Calculated properties

Task: estimate the DFT-PBEsol result for SmLaRh$_{2}$Ni$_{2}$ (space group Imm2) (on the lattice of SmLaRh2Pt2).
Answer: magnetization M 0.9 Bohr magnetons per atom

Task: estimate the DFT-PBEsol result for SrIn$_{2}$Ag (space group P4/mmm) (+3% uniaxial strain along [100], other dimensions held) (remark: doubtful).
Answer: strain energy 4.783 meV/atom

Task: estimate the SCAN result for ordered Sn$_{0.25}$Ge$_{0.125}$Si$_{0.625}$ (space group Cmm2).
Answer: hole effective mass m$_{h}$* harmonically averaged over directions 0.158 mₑ

Task: estimate the PET-OMat-S (machine-learned potential) result for Cr$_{3}$CoPdNi (space group P4mm).
Answer: formation energy 0.2 eV/atom

Task: estimate the DFT (LDA) result for ordered ZnS$_{0.5}$Te$_{0.5}$ (space group P3m1) (+3.38% shear strain between [1-100] and [11-20]) (remark: doubtful: the gap is so narrow that the bands may be inverted).
Answer: average electron effective mass 0.11 mₑ

Q: What does EAM (force field) give for A15 Ta$_{3}$Au (+1.5% biaxial strain in the (001) plane)?
A: The strain energy is 8.028 meV/atom and the mean in-plane stress (negative in compression) is 4.466 GPa.

Task: estimate the DFT-PBE result for SiC (space group R3m) (at 3 GPa).
Answer: electronic density of states near the Fermi level (within about 0.2 eV) 0.148 states/eV per atom

Task: estimate the PET-MAD-S 1.6+D3(BJ) (machine-learned potential) result for ordered GaTe$_{0.5}$Se$_{0.5}$ (space group P6$_{3}$mc) (-1.5% biaxial strain in the (0001) plane).
Answer: volume per atom 27 A^3/atom

Q: What does DFT-PBEsol give for WMo$_{5}$C$_{6}$ (space group Amm2) (-1.5% uniaxial strain along [001])?
A: The maximum first-shell Mo–neighbour separation r$_{max}$ is 2.186 Å and the mean transverse strain ε$_{trans}$ is 0.340 %.

Q: What does PBE+D3(BJ) give for SnSi4C5 (space group P3m1) (+4.5% uniaxial strain along [11-20])?
A: The average electron effective mass is 0.44 mₑ.

Q: What does rev-vdW-DF2 give for Sb$_{2}$S$_{2}$Te (space group I4$_{1}$md)?
A: The volume per atom is 30 A^3/atom.

Q: What does DFT-PBE give for Rb$_{4}$Pd$_{3}$Ni$_{3}$S$_{8}$ (space group C2) (-1% biaxial strain in the (001) plane)?
A: The computed lowest direct band-gap energy E$_{dir}$ is 0.990 eV.

Q: What does SCAN give for rhombohedral KNbO$_{3}$ (+2% biaxial strain in the (0001) plane, other dimensions held)?
A: The strain energy is 9.047 meV/atom and the mean in-plane stress (negative in compression) is 5.635 GPa.

Q: What does rev-vdW-DF2 give for ordered MgSe$_{0.75}$S$_{0.25}$ (space group Pm$\bar{3}$m)?
A: The computed lowest direct band-gap energy E$_{dir}$ is 1.979 eV.

Task: estimate the DFT-PBE result for Ge3Si (space group P3m1) (-0.5% uniaxial strain along [0001]).
Answer: lowest zone-center optical phonon frequency (negative if imaginary) 59.61 1/cm

Task: estimate the DFT-PBE result for hcp Ru (space group P6$_{3}$/mmc).
Answer: lowest zone-center optical phonon frequency (negative if imaginary) 189.2 1/cm

Task: estimate the DFT-PBE result for CaZrO$_{2}$Se (space group P4/mmm) (remark: without LO-TO splitting).
Answer: highest phonon wavenumber at q = 0 (without LO–TO splitting) 415 1/cm

Task: estimate the HSE03 result for cubic BaTiO$_{3}$ (space group Pm$\bar{3}$m) (+1% biaxial strain in the (001) plane).
Answer: computed lowest direct band-gap energy E$_{dir}$ 2.893 eV
As measured, unstrained BaTiO3 (Pm-3m) has a band gap of 3.41 eV (thermal gap from high-temperature equilibrium conductivity (above 600 C), conductivity minimum vs PO2).

Task: estimate the DFT-r2SCAN result for IrPd3Si4 (space group Pm) (remark: doubtful: it includes the strain energy of another functional's geometry).
Answer: formation energy -0.6 eV/atom

Task: estimate the PBE+D3(BJ) result for MoSSe (space group P$\bar{6}$m2) (remark: without LO-TO splitting).
Answer: highest phonon wavenumber at q = 0 (without LO–TO splitting) 456 1/cm
Measurements on MoSSe (Janus 2H-type monolayer, P3m1) find a highest zone-centre phonon of 444 cm⁻¹ (monolayer, 10 K, Raman).

Q: What does PET-OMAD-S (machine-learned potential) give for CdSnAsBi (space group R3m)?
A: The volume per atom is 32 A^3/atom.

Task: estimate the SevenNet-l3i5 (machine-learned potential) result for Al3Ga2P3Sb2 (space group R3m).
Answer: lowest zone-center optical phonon frequency (negative if imaginary) 42.32 1/cm

Task: estimate the PET-MAD-S 1.6 (machine-learned potential) result for HfZr3Mo2N6 (space group P-3m1) (+1% biaxial strain in the (11-20) plane, other dimensions held).
Answer: strain energy 4.575 meV/atom and mean in-plane stress (negative in compression) 6.251 GPa

Task: estimate the DFT-PBEsol result for MgZnW2O8 (space group P2).
Answer: hole effective mass m$_{h}$* harmonically averaged over directions 2.352 mₑ

Q: What does DFT-PBE give for Tm2V3Mn2Ga12 (space group R-3m)?
A: The volume per atom is 17 A^3/atom.

Q: What does MACE-MPA-0 (machine-learned potential) give for Sr$_{2}$ZrTiO$_{6}$ (space group Pmm2)?
A: The volume per atom is 14 A^3/atom.

Task: estimate the DFT-r2SCAN result for SnSi$_{2}$CGe$_{2}$ (space group P3m1).
Answer: formation energy 0.2 eV/atom

Task: estimate the WC result for NbP (space group P-6m2) (at 2.5 GPa).
Answer: electronic density of states near the Fermi level (within about 0.2 eV) 0.247 states/eV per atom and Fermi-surface average of v$_{F}$ 3.243 10⁵ m/s

Task: estimate the EAM (force field) result for Ti3MoAl8 (space group Imm2) (+1.5% biaxial strain in the (001) plane).
Answer: volume per atom 17 A^3/atom

Task: estimate the MACE-MPA-0 (machine-learned potential) result for Fe$_{3}$CoPd$_{4}$Ni$_{4}$ (space group Pmm2) (-0.8% biaxial strain in the (001) plane).
Answer: volume per atom 13 A^3/atom

Task: estimate the DFT (LDA) result for Mo (space group Im$\bar{3}$m) (at 8 GPa).
Answer: electronic density of states near the Fermi level (within about 0.2 eV) 0.614 states/eV per atom and Fermi-surface average of v$_{F}$ 8.256 10⁵ m/s

Task: estimate the DFT-r2SCAN result for a free-standing 2D crystal of GeBi$_{2}$Te$_{4}$.
Answer: lowest zone-center optical phonon frequency (negative if imaginary) 16.34 1/cm